CdDyCsTe3(010) surface (Cmcm) by r²SCAN+rVV10 (remark: 4f levels left out) → ionization potential 2.87 eV
GaCu3Dy4 (Im-3m) by r²SCAN → volume 21.0 Å³/atom
ε-FeSi-type nickel monosilicide, interstitial sulfur by r²SCAN (remark: for that concentration alone, with the framework broken) → binding energy of one added S atom -0.83 eV
BiAuK2 (Cmcm) by r²SCAN → formation energy -0.53 eV/atom
Zn9Cu2Y (I41/amd) by PBEsol → density 7.70 g/cm³, energy above competing phases -6 meV/atom, states at Fermi level 0.23 per eV per atom
Ba8V2ON8 (P-1), no spin by r²SCAN+rVV10 → bulk modulus 52 GPa
triclinic tungsten trioxide, start: r²SCAN by G0W0 from r²SCAN → least direct gap by G0W0 from r2SCAN 3.21 eV, excess of the least direct gap over the band gap by G0W0 from r2SCAN 0.00 eV [measured: band gap 2.6 eV (δ (triclinic), before transition to ε phase near -40 C)]
PdV2O6 (P-1) by r²SCAN+U → volume 11.6 Å³/atom
Ga3ZnZr3 (C2/m) by RPBE → adsorption energy of H by RPBE -0.358 eV
AlGa2Dy2 (Immm) by r²SCAN → volume 21.6 Å³/atom
Sr5La6Nb4O24 (I41/a) by the study of doping limits (r²SCAN, against HSE06's band edges) → p-type doping limit above the valence-band top 1.90 eV, n-type doping limit below the conduction-band bottom 1.097 eV
CoCaAsH (P4/nmm) by r²SCAN → magnetic moment 0.00 μB/atom
barium thiosilicate (P21/m) by an estimate of Ce³⁺'s light (PBEsol ΔSCF and a learned potential's force constants, scaled to measurement) → estimated energy of Ce³⁺'s 5d-4f emission 3.02 eV
Zr2Y3Sb3(0001) surface (P63/mcm) by r²SCAN+rVV10 → work function 3.06 eV
RuGe2 (C2/m) by RPBE (remark: on (20−1)) → double layer's capacitance in RPBE 14.9 μF/cm², potential of zero charge in RPBE -0.12 V
In2SrAs2 (P63/mmc) by HSE06 → complexity factor of the holes in HSE06 2.3, hole mass in HSE06, in the lightest direction 0.04 mₑ, hole mass in HSE06, in the heaviest direction 0.46 mₑ, least vertical distance from the holes' band to the next, near its edge, in HSE06 0.91 eV, assured complexity factor of the holes in HSE06 2.3, assured density-of-states mass of the holes in HSE06 0.17 mₑ
cubic cadmium telluride, neutral missing tellurium atom, Te-rich by r²SCAN+rVV10 → formation energy 2.89 eV
ZrScSe2 (R-3m), non-spin-polarized by r²SCAN → density 5.99 g/cm³, cohesive energy 5.18 eV/atom, states at Fermi level 0.632 per eV per atom
La2CaSb2 (P4/mbm) by r²SCAN → magnetic moment 0.00 μB/atom
Fe2VB4 (Immm) by r²SCAN → shear modulus 202 GPa, Young's modulus 474 GPa
Tl5Hg7 (C2/m) by r²SCAN+rVV10 → elongation of the equilibrium shape 1.03, flatness of the equilibrium shape 1.02, share of the equilibrium shape on its main form of face 32 %, mean surface energy of the equilibrium shape 0.45 J/m², formation energy of a 5 nm particle 0.077 eV per atom
Cu3CaS3(0001) surface (R-3) by r²SCAN → work function 5.17 eV
WTi15S32 (R-3m) by r²SCAN → density 3.40 g/cm³, energy above competing phases 40 meV/atom, cohesive energy 5.02 eV/atom, states at Fermi level 0.18 per eV per atom
Ba3MnNb2O9 (P-3m1) by HSE06 → calculated band gap 2.87 eV
Mg8Hg3MoS12 (P1) by r²SCAN → largest atomic moment 2.37 μB, magnetisation 0.00 T, lead of parallel spins over the best other order -4 meV per magnetic atom
VSn6La17O36 (P1) by r²SCAN → volume 17.3 Å³/atom
Ra12CaAu7 (R-3) by r²SCAN → magnetic moment 0.00 μB/atom
CaLa2Te4 (I-42d) by r²SCAN+rVV10 → volume 32.1 Å³/atom
ScFe3Si2 (P6/mmm), face: (0 0 1) by r²SCAN → surface energy of the lowest termination of (001) 1.33 J/m², work function of the lowest termination of (001) 3.16 eV
Cr2MgSe4 (Fd-3m) by r²SCAN → volume 22.0 Å³/atom
Bi2In2Sc5 (Cmce) by r²SCAN, for its lowest face → surface energy 0.67 J/m², work function 4.22 eV
Fe2WO6 (P42/mnm) by r²SCAN+U+rVV10 → density 6.79 g/cm³, energy above competing phases 5 meV/atom